DFT results

hexagonal WSi₂ (P6₂22), +0.5% strain applied along the [11̄00] axis | MACE-MPA-0 (machine-learned potential) | volume: 13.4 Å³/atom; vs expt.: unstrained WSi2 (I4/mmm): volume 13.48 Å³/atom (diffraction)
GaZn₂Sc₃ (P3̄m1), biaxially strained by +0.8% in the (0001) plane | GGA-PBEsol | density of states within about 0.2 eV of the Fermi level: 0.803 states/eV per atom | energy relative to the unstrained cell: 1.483 meV/atom | mean in-plane stress, positive in tension: 1.655 GPa